Simulation summary

Crystal & Symmetry & Case & Method & Remark & Highest spin moment of any atom [Bohr magnetons] & measured \\
\hline
ZnMnS2 & P3m1 & - & mBJ & not the ground state & 4.267 & - \\
Co4Pt2PdNiO8 & C2/m & - & PBEsol & doubtful & 0.299 & - \\
Co2BaAs2(101) slab & I4/mmm & 7.4 Å thick film & PBEsol & - & 0.001 & - \\
Ga3Fe(001) slab & P4_2/mnm & 16.2 Å thick film & LDA & - & 1.379 & - \\
VMnLiO4 & Cmcm & - & r²SCAN & not the ground state & 4.078 & - \\
CrAgS2 & R3m & - & LDA & - & 3.110 & ordered moment = 2.66 μB (for Cr, at 1.5 K, by neutron diffraction, on a powder) \\
CrV3O4Br4 & - & isolated sheet & PBE+rVV10L+U & - & 3.166 & - \\
Ni3Fe & - & (111) film, about 8 Å thick, with Pt for the outermost Ni & PBE & - & 2.961 & - \\
ZnMnPCl & R3m & isolated sheet, 1-layer-thick film & PBE+D3(BJ) & not the ground state & 4.136 & - \\
MnFeAlGaF10 & Cm & - & HSE06 & - & 4.176 & - \\
CrOBr & - & isolated sheet & PBE & - & 2.441 & - \\
ordered Mg0.5Hg0.5S & R3m & substitutional N on the S site (next to 1 Hg and 3 Mg), +1.5% (0001) biaxial strain ({111} of the parent cubic lattice), 25% N-doped & HSE06@PBE & doubtful: differences from other cells or methods may come from unequal k-meshes, smearings or other settings & 0.296 & - \\